Computed values

Al₃SbAs₂ [P3m1], -1.5% biaxial strain in the (0001) plane; DFT (PBE); unit cell dimension a 4.109 Å; lattice constant c 10.31 Å; density ρ 3.885 g/cc; mean NN distance 2.506 Å; d_min(As–first shell) 2.480 Å; maximum distance from As to its first-shell neighbors 2.504 Å
TlTaS3 [Pnma]; r2SCAN meta-GGA; calculated energy gap 0.7 eV; vs observed: band gap 0.78 eV (chain structure of edge-sharing double octahedra, powder, optical measurement)
Ta₄WC₅ [I4/m], +4.5% uniaxial strain along [001]; PET-OMAD-S (machine-learned potential); strain energy 33.90 meV/atom; σ_uniaxial (tensile > 0) 20.96 GPa
Ba2SrHf3O9 [P-3m1]; SevenNet-l3i5 (machine-learned potential); Hill shear modulus 97.06 GPa; polycrystalline Young's modulus (Hill) 242.2 GPa; C11 285.8 GPa; C12 92.18 GPa; C13 102.2 GPa; C33 274.0 GPa